First-principles data

orthorhombic In3AsSb2 [Imm2], uniaxial ε_[100] = +1.5%, ε⊥ = 0 by GGA-PBE -> energy relative to the unstrained cell 1.632 meV/atom, uniaxial stress, positive in tension 0.985 GPa
MnPS3, sheet, biaxially strained in plane by +0.75% by GGA-PBE -> largest spin moment on one atom 4.221 μB, energy relative to the unstrained cell 0.632 meV/atom, mean in-plane stress, positive in tension 0.601 N/m
zinc-blende CdTe, under uniaxial strain of -1% in the [111] direction by PET-OMAD-S+D3(BJ) (machine-learned potential) -> energy relative to the unstrained cell 0.536 meV/atom, uniaxial stress, positive in tension -0.500 GPa
tetragonal Na3PaF8 [I4/mmm], under uniaxial strain of +1.2% in the [001] direction by r²SCAN (remark: without LO-TO splitting) -> highest zone-center phonon 540 cm-1
ScCu3Ga2O6 [C2/m], on the lattice of ScCu3In2O6 by HSE03 -> computed band gap 1.97 eV
zinc-blende ZnSe [F-43m], +2% biaxial strain in the (111) plane, other dimensions held by PBEsol+D3(BJ) -> computed band gap 1.29 eV [measured: unstrained ZnSe (F-43m): band gap = 2.6 eV (300 K)]
CTi3O8 [P3m1] by GGA-PBE -> density 1.944 g/cm³, mean distance to the nearest neighbour 1.625 Å, lattice constant a 5.466 Å, lattice constant c 9.365 Å, mean distance from the C site to its 4 nearest neighbours 1.407 Å
orthorhombic Ru11Rh [Pmm2] by LDA -> density of states within about 0.4 eV of the Fermi level 0.878 states/eV per atom
monoclinic GdIrPt3As6 [C2/c] by PBE+U -> volume 19.8 Å³/atom
monoclinic Sn3Si4C5Ge2 [Cm] by r²SCAN (remark: doubtful: it includes the strain energy of another functional's geometry) -> formation energy 0.37 eV/atom
orthorhombic RbNaLi2O2 [Pmn21], uniaxial ε_[001] = +2.4%, ε⊥ = 0 by PBE+D4 -> hole mass (harmonic mean over directions) 1.905 m_e
monoclinic WReS2Se2 [Pm] by PBE+D3(BJ) -> formation energy -0.51 eV/atom
tetragonal CaGeF4 [P4/nmm] by PBE+D3(BJ) (remark: doubtful) -> hole mass (harmonic mean over directions) 4.243 m_e
hexagonal HgS [P63mc], at 12 gigapascals by GGA-PBE -> computed band gap 0.00 eV [measured: HgS (P3221) at ambient pressure: band gap = 2.0 eV]
hexagonal Sc2AlBi3 [P-6m2] by SevenNet-l3i5 (machine-learned potential) (remark: without LO-TO splitting) -> highest zone-center phonon 183 cm-1
monoclinic AgHgAsS3 [Cc], (001) plane strained biaxially by -4.5% by LAK -> hole mass (harmonic mean over directions) 1.120 m_e